AlN₃Sc₂ (P3̄m1), -1.6% strain applied along the [0001] axis by GW (G0W0 from PBE) (remark: doubtful: the result may have an error that comes from the set-up or the analysis) -> computed smallest valence-to-conduction band gap at the same k-point 2.918 eV
monoclinic AlGaO₃, +3% strain applied along the [010] axis by PW91 -> computed smallest valence-to-conduction band gap at the same k-point 3.094 eV; vs expt.: AlGaO3 (alloy, R-3c): band gap 6.45 eV (film, XPS energy-loss onset)
In₃Ru (P4₂/mnm), (001) in-plane biaxial strain of +2.4% by HSE06@PBE (remark: doubtful: the step to a band edge, which was taken from another method's bands, may not hold here) -> computed smallest valence-to-conduction band gap at the same k-point 0.889 eV
CsLaMoO₅ (P4/nmm), at p = 3 GPa by HSE06@PBE -> computed smallest valence-to-conduction band gap at the same k-point 5.042 eV
ordered Sr₀.₅Ca₀.₅TiO₃ (Cmcm) by DFT (PBEsol) -> computed smallest valence-to-conduction band gap at the same k-point 2.092 eV
tetragonal AgGaS₂ by PBE0@PBE -> computed smallest valence-to-conduction band gap at the same k-point 2.883 eV; vs expt.: band gap 2.64 eV (300 K, direct, absorption)
KO₃Sb (R3̄) by PBE0@PBE -> computed smallest valence-to-conduction band gap at the same k-point 5.124 eV
hexagonal LiO, (0001) in-plane biaxial strain of +0.75% by PBE0@PBE -> computed smallest valence-to-conduction band gap at the same k-point 5.248 eV; vs expt.: unstrained LiO (P63/mmc): optical gap 3.0 eV (powder, 295 K, UV/Vis diffuse reflectance)
ordered CdS₀.₇₅Se₀.₂₅ (Cm), (001) in-plane biaxial strain of -4.5% by HSE06@PBE -> computed smallest valence-to-conduction band gap at the same k-point 1.615 eV
SSeW (P6̄m2) by DFT-LDA -> computed smallest valence-to-conduction band gap at the same k-point 0.994 eV; vs expt.: SSeW (alloy, P63/mmc): optical gap 1.77 eV (1 layer, micro-photoluminescence peak)
Zn2Sn2P3As (C2), +2% biaxial strain in the (010) plane, other dimensions held by HSE06@PBE -> computed smallest valence-to-conduction band gap at the same k-point 1.117 eV
Bi₄Sb₂Te₉, 2D form, biaxial strain ε∥ = +1% by HSE06 hybrid DFT -> computed smallest valence-to-conduction band gap at the same k-point 1.436 eV
OsSbSe (P2₁/c), (001) in-plane biaxial strain of +1.6% by HSE06 hybrid DFT -> computed smallest valence-to-conduction band gap at the same k-point 1.998 eV
HfSnO4 (Pmma) by r2SCAN+D3(BJ)-ATM -> computed smallest valence-to-conduction band gap at the same k-point 3.707 eV
wurtzite AlAs (P6₃mc), (0001) in-plane biaxial strain of -1.5% by PBE0@PBE -> computed smallest valence-to-conduction band gap at the same k-point 3.412 eV; vs expt.: unstrained AlAs (F-43m): smallest direct gap 3.02 eV (at room temperature)
InS₂Se₂Ta (Pm) by PBE0 -> computed smallest valence-to-conduction band gap at the same k-point 1.442 eV
AlGaSe₃ (Cm) by HSE06@PBE -> computed smallest valence-to-conduction band gap at the same k-point 1.701 eV
ordered Cs₃SeI₀.₅Cl₀.₅ (P6̄m2) by DFT-LDA -> computed smallest valence-to-conduction band gap at the same k-point 1.595 eV
ordered PbHf₀.₅Zr₀.₅O₃ (I4/m) by HSE06@PBE -> computed smallest valence-to-conduction band gap at the same k-point 3.316 eV
ordered InAl₀.₅Ga₀.₅O₃ (Cm), (001) in-plane biaxial strain of -1.6% by HSE06@PBE -> computed smallest valence-to-conduction band gap at the same k-point 3.414 eV
ordered Zn₂Ge₀.₅Si₀.₅O₄ (I4̄), [001]–[100] shear strain: +3.6% by HSE06@PBE -> computed smallest valence-to-conduction band gap at the same k-point 4.310 eV
ordered W₀.₇₅Mo₀.₂₅Se₁.₂₅Te₀.₇₅ (P3m1) by HSE06 hybrid DFT -> computed smallest valence-to-conduction band gap at the same k-point 0.934 eV
ordered Sn₀.₂₅Ge₀.₇₅Te (Pm) by r2SCAN meta-GGA -> computed smallest valence-to-conduction band gap at the same k-point 0.512 eV
TiSiO4 (P-6m2), +3% uniaxial strain along [1-100] by GW (G0W0 from PBE) -> computed smallest valence-to-conduction band gap at the same k-point 7.158 eV
Ag₂BiO₃ (Pc) by vdW-DF-cx -> computed smallest valence-to-conduction band gap at the same k-point 0.747 eV; vs expt.: Ag2BiO3 (Pnn2): optical gap 1.25 eV (roughly, at an unstated temperature, by spectroscopic ellipsometry, on a polycrystal)
Hf₂O₈SiTi (I4̄m2) by PBE+U -> computed smallest valence-to-conduction band gap at the same k-point 3.908 eV
Cd5S4Se (R3m), at 2 GPa by vdW-DF-C09 -> computed smallest valence-to-conduction band gap at the same k-point 0.864 eV
HO₂Sc (Pa3̄) by HSE06 hybrid DFT -> computed smallest valence-to-conduction band gap at the same k-point 5.985 eV
GaAlN2 (P3m1), -2.4% biaxial strain in the (0001) plane, other dimensions held by HSE06@PBE -> computed smallest valence-to-conduction band gap at the same k-point 4.282 eV
Cu₂S₄SnZn (I4̄), -0.8% strain applied along the [001] axis by DFT (PBE) (remark: doubtful: the gap is so narrow that the bands may be crossed or inverted) -> computed smallest valence-to-conduction band gap at the same k-point 0.074 eV
O₆PbSr₂Zr (Fm3̄m) by DFT (PBE) -> computed smallest valence-to-conduction band gap at the same k-point 2.426 eV
AsCa₃Sb (Pmm2), (001) in-plane biaxial strain of -1% by B3LYP -> computed smallest valence-to-conduction band gap at the same k-point 1.768 eV